DFT results

Calculations on Al<sub>4</sub>As<sub>5</sub>Ga<sub>4</sub>P<sub>3</sub> (Pm) (-1.6% strain applied along the [010] axis) with GFN1-xTB (tight binding) yield a volume of 22.1 Å3/atom. Calculations on BaHf<sub>2</sub>O<sub>6</sub>Sr (P4/mmm) (-1.5% (001) biaxial strain) with r²SCAN yield a volume of 13.8 Å3/atom. With PBE, we obtain for HfZr2O6 (Immm) a volume of 11.1 Å3/atom. Calculations on AsGa<sub>2</sub>InSb<sub>2</sub> (P3m1) (+0.5% (11-20) biaxial strain) with MACE-MPA-0 (machine-learned potential) yield a volume of 30.2 Å3/atom. With PBEsol, we obtain for Bi<sub>3</sub>Th<sub>5</sub> (P6<sub>3</sub>/mcm) a volume of 30.8 Å3/atom. Calculations on fcc nickel with MACE-MPA-0 (machine-learned potential) yield a volume of 10.9 Å3/atom. As measured, it has a volume of 10.94 Å³/atom (diffraction). Calculations on MgPbSeTe (R3m) (under 2 GPa pressure) with PET-OMAD-S (machine-learned potential) yield a volume of 25.9 Å3/atom. With MACE-MPA-0 (machine-learned potential), we obtain for LaSm (R-3m) a volume of 35.4 Å3/atom. Calculations on half-Heusler yttrium palladium bismuthide (F-43m) (+1% strain applied along the [110] axis) with PBE yield a volume of 25.4 Å3/atom. Calculations on BaO<sub>6</sub>PbTi<sub>2</sub> (Pmm2) with PBE (remark: doubtful: it relaxed to a cell whose proportions differ from the given one's by over 8%) yield a volume of 14.0 Å3/atom. With PET-OMat-S (machine-learned potential), we obtain for C<sub>7</sub>Nb<sub>3</sub>Ta<sub>4</sub> (R-3m) a volume of 11.3 Å3/atom. Calculations on orthorhombic silicon diselenide (+1.5% (100) biaxial strain) with rev-vdW-DF2 yield a volume of 28.2 Å3/atom. In the lab, unstrained SiSe2 (Ibam) shows a volume of 28.28 Å³/atom (diffraction). With PBEsol, we obtain for CaSi<sub>2</sub>Tl<sub>2</sub> (P4mm) (+0.5% (110) biaxial strain) a volume of 28.7 Å3/atom. With PBE, we obtain for Al<sub>2</sub>GaInO<sub>6</sub> (P-3m1) (+0.8% (0001) biaxial strain) a volume of 10.7 Å3/atom. With PBE, we obtain for Zr5TaC4 (P3m1) (at 4.5 GPa) a volume of 15.0 Å3/atom. Calculations on CoLi<sub>2</sub>Mn<sub>2</sub>O<sub>8</sub> (C2/m) (-2% (001) biaxial strain) with PBEsol (remark: doubtful) yield a volume of 9.8 Å3/atom.